Calculated properties

DD-RSH-CAM gives KLiO (P4/nmm, No. 129) a calculated band gap energy Eg from DD-RSH-CAM of 6.44 eV.
Measurements on Al2Se3 (Cc) find a band gap of 3.1 eV. DD-RSH-CAM gives Al2Se3 (Cc, No. 9) a calculated band gap energy Eg from DD-RSH-CAM of 3.57 eV.